First-principles data

Q: What does r2SCAN give for a (100)-oriented W2B3 surface in Imm2 (6.1 Å thin film)?
A: The workfunction is 5.1 eV.

Q: What does PBEsol give for the (100) surface of NiAgZn4 in C2/m (17.2 Å film)?
A: The workfunction is 3.9 eV.

Q: What does LDA give for a (0001)-oriented Mg3Au2Ag2 surface in R-3m (20.1 Å thin film)?
A: The workfunction is 4.0 eV.

Q: What does r²SCAN+SOC give for the (001) surface of RuRh2 in I4/mmm (17.0 Å film)?
A: The workfunction is 4.8 eV.

Q: What does PBEsol give for the (110) surface of Pd3CuGa2 in P4/mmm (8.8 Å film)?
A: The workfunction is 4.9 eV.

Task: estimate the r2SCAN result for a (100)-oriented SrCo2Ga2 surface in P4/nmm (8.3 Å thin film) (remark: doubtful).
Answer: workfunction 3.5 eV

Q: What does PBEsol give for a (110)-oriented Rb2Ni3S4 surface in Fmmm (10.0 Å thin film)?
A: The workfunction is 3.9 eV.

Task: estimate the HSE06 result for a (100)-oriented YCo2Ga2 surface in I4/mmm (4.0 Å thin film) (remark: doubtful).
Answer: workfunction 3.9 eV

Q: What does BLYP give for the (110) surface of V3Ni2 in I4/mmm (5.3 Å film)?
A: The workfunction is 3.5 eV.

Task: estimate the HSE06 result for a (010)-oriented V9W surface in P2_1/m (6.3 Å thin film).
Answer: workfunction 5.0 eV

Task: estimate the r2SCAN result for a neutral Vac_Al center in a sheet of AlOCl (aluminum oxychloride) (simulation box of 24 atoms) (remark: doubtful).
Answer: workfunction 8.1 eV

Task: estimate the PBEsol result for a two-dimensional crystal of MnAsS4.
Answer: workfunction 5.5 eV

Q: What does r²SCAN+D3(BJ) give for a two-dimensional crystal of TaSe2 (tantalum diselenide) in R-3m (3-layer stack)?
A: The workfunction is 4.8 eV.
As measured, TaSe2 (P63/mmc) has a work function of 5.5 eV (film, 4 layers, in-situ ultraviolet photoemission).

Q: What does r2SCAN give for a (110)-oriented RuPdGa2 surface in P4/mmm (8.6 Å thin film)?
A: The workfunction is 4.8 eV.

Task: estimate the HSE06 result for a (100)-oriented LaSnO surface in P4/nmm (10.1 Å thin film) (remark: doubtful).
Answer: workfunction 2.8 eV

Task: estimate the PBEsol result for a (001)-oriented Sr8Ca surface in I4/mmm (11.8 Å thin film).
Answer: workfunction 2.5 eV

Q: What does HISS give for the (100) surface of V7Mo2 in C2/m (17.9 Å film)?
A: The workfunction is 3.7 eV.

Task: estimate the r2SCAN result for a (100) surface slab of NbNiAs (thickness ≈ 9 Å, P substituted for the outermost As).
Answer: workfunction 4.9 eV

Task: estimate the HSE06 result for the (110) surface of Sc5Ag4Zn in P4/mmm (7.2 Å film).
Answer: workfunction 3.6 eV

Task: estimate the HSE06 result for a (001) surface slab of Mo (molybdenum) (thickness ≈ 8 Å, Nb substituted for the outermost Mo).
Answer: workfunction 3.8 eV

Q: What does MS0 give for a (110)-oriented AuO surface in I4_1/a (4.8 Å thin film)?
A: The workfunction is 6.2 eV.

Task: estimate the PBEsol result for a neutral Br vacancy (next to 1 Cd and 2 V) in a sheet of V2CdBr6 (27-atom cell) (remark: not the ground state; doubtful).
Answer: workfunction 4.9 eV

Q: What does PBEsol give for a (10-10)-oriented Ba2Pt2Al surface in R-3m (3.8 Å thin film) (remark: doubtful: the cells may differ in a second way, such as a distortion that only some of them made, so their differences needn't come from the stated change)?
A: The workfunction is 2.4 eV.

Task: estimate the vdW-DF2 result for a (110)-oriented Ta3W2Ru surface in P4/mmm (6.8 Å thin film).
Answer: workfunction 5.0 eV

Q: What does HSE06 give for a (001)-oriented Zr2CuSi4 surface in Cmcm (3.7 Å thin film)?
A: The workfunction is 4.3 eV.

Q: What does HSE06 give for the (101) surface of Ta4PtNi in P4/mcc (3.9 Å film)?
A: The workfunction is 4.3 eV.

Task: estimate the MS-B86bl result for the (11-20) surface of InAu2Sb in P-6m2 (6.5 Å film).
Answer: workfunction 4.5 eV

Q: What does r2SCAN give for a (010)-oriented AgCuNiSn surface in P2_1/m (8.6 Å thin film)?
A: The workfunction is 4.6 eV.

Task: estimate the r²SCAN+SOC result for a (101)-oriented V8Mo surface in I4/mmm (11.3 Å thin film).
Answer: workfunction 3.9 eV

Task: estimate the PBEsol result for a (001)-oriented NbGe surface in P2_13 (7.6 Å thin film).
Answer: workfunction 4.1 eV

Q: What does PBEsol give for a (101)-oriented CaCu4Zn2 surface in I4/mmm (7.8 Å thin film)?
A: The workfunction is 4.5 eV.

Task: estimate the r²SCAN+SOC result for the (11-20) surface of HgSbAs in P3m1 (21.8 Å film).
Answer: workfunction 4.3 eV